Task: estimate the PBEsol result for copper gallium diselenide (CuGaSe2) (#123) (+3% axial strain in the [001] direction).
Answer: volume per atom 18.0 Å3/atom
Experimentally, unstrained CuGaSe2 (I-42d) has a volume of 21.76 Å³/atom (293 K, diffraction).